Computed values

compound & symmetry & case & experimental value & theory & remark & result \\
\hline
KTcCl$_6$ & R$\bar{3}$m & - & - & DFT (LDA) & - & calculated band-gap energy 0.00 eV \\
InGaAlP3 & Cc & - & - & DFT-HSE06 & - & calculated largest gap near E$_F$ 2.296 eV; calculated highest occupied to lowest unoccupied eigenvalue gap 2.296 eV \\
cubic BaSnO$_3$ & - & Co$_{\mathrm{Sn}}$, site fraction 1/8 & undoped BaSnO3 (cubic perovskite, Pm-3m): band gap 3.17 eV (single crystal, 5 K, optical absorption) & WC & - & calculated largest gap near E$_F$ 0.553 eV; calculated highest occupied to lowest unoccupied eigenvalue gap 0.123 eV \\
Co4NiCu2 & C2/m & - & - & PET-OMat-S (machine-learned potential) & - & polycrystalline shear wave velocity 2.950 km/s; Debye characteristic temperature from elastic data 439.8 K \\
SrRh2Zn2 & I4/mmm & - & - & DFT-r2SCAN & - & average DOS within approximately ±0.4 eV of the Fermi level 0.526 states/eV per atom \\
ordered In$_{0.25}$Al$_{0.75}$Sb & R3m & (11$\bar{2}$0) slab, 4.4 Å slab & - & DFT-HSE06 & - & average nearest-neighbor distance 2.640 Å; height difference between the highest and lowest nuclei in the film 3.098 Å; shortest nearest-neighbor distance 2.611 Å \\
SnSi$_3$C$_2$Ge$_2$ & P3m1 & neutral Ge$_{\mathrm{Si}}$ (site 1 of 6), supercell size: 48 atoms, reference: pure elements & - & DFT-HSE06 & doubtful: it includes the strain energy of another functional's geometry & formation energy E$_f$ 0.52 eV \\
Sc$_6$AsS$_5$ & C2/m & - & - & SevenNet-0 (machine-learned potential) & - & bulk modulus K 81 GPa \\